First-principles data

crystal & space group & system & theory & result & observed \\
\hline
LiCu$_3$TiS$_4$ & P$\bar{4}$3m & r2SCAN-optimized structure & an optimally tuned hybrid with spin-orbit coupling & theoretical VBM–CBM gap 2.8 eV & band gap 2.23 eV (powder, diffuse reflectance) \\
Mn2Al3Si3O11(OH)3 & P21/m & - & revTPSS & cell length a 8.679 Å; lattice parameter b 5.767 Å; c lattice constant 9.714 Å; crystallographic angle β 109.14 ° & - \\